Computed values

Q: What does r2SCAN give for MgTi5 intermetallic in #187?
A: The lattice constant a is 2.955 Å and the lattice constant c is 14.29 Å.

Task: estimate the r2SCAN result for a neutral native S interstitial (S_i) in RbFeS2O8 in #147 (periodic cell with 36 atoms) (remark: not the ground state).
Answer: net spin moment of the cell 15 μB and largest spin moment on one atom 4.091 μB

Q: What does MACE-MPA-0 (machine-learned potential) give for Sc4TaP3N2 in #44?
A: The energy of formation is -1.30 eV/atom.

Task: estimate the HSE06 result for Ag substituting for In (site 1 of 3) in Y2PdIn8 in P4/mmm (1 in 24).
Answer: density of states within about 0.4 eV of the Fermi level 0.310 states/eV per atom

Q: What does HSE06 give for Te-site Cl (ClTe) (site 5 of 6) in HfMo3Se2Te6 in #156 (substitution level 1/24)?
A: The density of states within about 0.4 eV of the Fermi level is 0.232 states/eV per atom.

Q: What does rVV10 give for a two-dimensional crystal of CrGa2S4 (chromium gallium sulfide) in #164 (layer number N = 1)?
A: The density of states within about 0.2 eV of the Fermi level is 0.398 states/eV per atom, the spin polarisation near the Fermi level is -20.80 %, the largest spin moment on one atom is 2.207 μB, the magnetocrystalline anisotropy (positive for an easy axis) is -0.004 meV/atom, the magnetocrystalline anisotropy per area of the film (positive for an easy axis) is -0.040 mJ/m² and the orbital moment of the most magnetic element is -0.013 μB.

Q: What does r2SCAN give for Cs2Pt3Se4 (cesium platinum selenide) in #69?
A: The lattice constant a is 6.678 Å, the lattice constant b is 11.43 Å and the lattice constant c is 14.11 Å.

Task: estimate the BEEF-vdW result for a neutral Sr vacancy defect (VSr) (site 2 of 2) in Sr2AuAl intermetallic in #160 (periodic cell with 52 atoms).
Answer: density of states within about 0.4 eV of the Fermi level 0.839 states/eV per atom

Q: What does GAM give for RuCo6 in R-3?
A: The density of states within about 0.2 eV of the Fermi level is 1.085 states/eV per atom, the spin polarisation near the Fermi level is -71.17 % and the largest spin moment on one atom is 1.882 μB.

Task: estimate the evGW0@r2SCAN result for BaGe3Se4 in #6.
Answer: computed band gap 0.87 eV

Q: What does r2SCAN+SOC give for Pd6AgBi in P4/mmm?
A: The density of states within about 0.4 eV of the Fermi level is 0.733 states/eV per atom.

Task: estimate the HSE06 result for a neutral Al vacancy defect (VAl) in GaAlSSe2 in #9 (periodic cell with 30 atoms).
Answer: computed widest gap near the Fermi level 1.019 eV, computed gap between filled and empty levels 1.019 eV, net spin moment of the cell 1 μB and largest spin moment on one atom 0.356 μB

Q: What does MACE-MPA-0 (machine-learned potential) give for the (11-20) surface of Mo2Ru3Ni intermetallic in #187 (6.8-Å-thick slab)?
A: The surface energy is 2.67 J/m2.

Task: estimate the r2SCAN result for MgCd3SSe3 in #6.
Answer: lattice constant a 6.940 Å, lattice constant b 4.267 Å, lattice constant c 7.375 Å and β of the conventional cell 90.00 °

Task: estimate the r2SCAN result for In-site Tl (TlIn) in Sc3InC (scandium indium carbide) in #166 (substitution level 1/7) (remark: doubtful: the average over energy may be far from the value at the Fermi level itself, and can even change the other way).
Answer: density of states within about 0.4 eV of the Fermi level 0.204 states/eV per atom

Task: estimate the HSE06 result for the (10-10) surface of FrSnAs (francium tin arsenide) in #186 (7.3-Å-thick slab).
Answer: computed smallest direct gap 0.766 eV

Task: estimate the PBEsol result for MgCdZnSe2S in #5.
Answer: mean distance from S to its 4 nearest neighbours 2.423 Å and mean distance from Se to its 4 nearest neighbours 2.556 Å

Q: What does PET-MAD-S 1.6 (machine-learned potential) give for Rb2CdFCl3 in #71?
A: The energy of formation is -2.14 eV/atom.

Q: What does PBEsol give for Ni in Fm-3m?
A: The density of states within about 0.2 eV of the Fermi level is 1.684 states/eV per atom, the mean Fermi velocity is 2.801 10⁵ m/s, the spin polarisation near the Fermi level is -80.01 % and the largest spin moment on one atom is 0.604 μB.
Experiment gives it an ordered moment of 0.6 μB (for Ni, reduced to saturation at 0 K).

Q: What does vdW-DF2 give for a neutral P vacancy defect (VP) in Fr2AsP2 in #69 (periodic cell with 30 atoms)?
A: The computed gap between filled and empty levels is 0.086 eV.

Q: What does PBEsol give for neutral antisite P on the Co sublattice (PCo) in LiCoPO4 in #15 (42-atom supercell, referenced to the pure elements)?
A: The defect formation energy is 1.35 eV.

Task: estimate the PBEsol+DMFT result for Co6BPb2 in Fm-3m.
Answer: largest lasting moment of a d shell in the paramagnet 0.586 μB, largest instantaneous moment of a d shell 1.517 μB and mass enhancement of the quasiparticles 2.081

Q: What does HSE06 give for InAl2NP2 in #44?
A: The lattice constant a is 3.763 Å, the lattice constant b is 11.05 Å, the lattice constant c is 5.255 Å, the density is 3.719 g/cm³, the mean distance to the nearest neighbour is 2.096 Å and the mean distance from In to its 4 nearest neighbours is 2.389 Å.

Q: What does LDA give for Cs2AgNbS4 in P-1?
A: The computed widest gap near the Fermi level is 2.193 eV and the computed gap between filled and empty levels is 2.193 eV.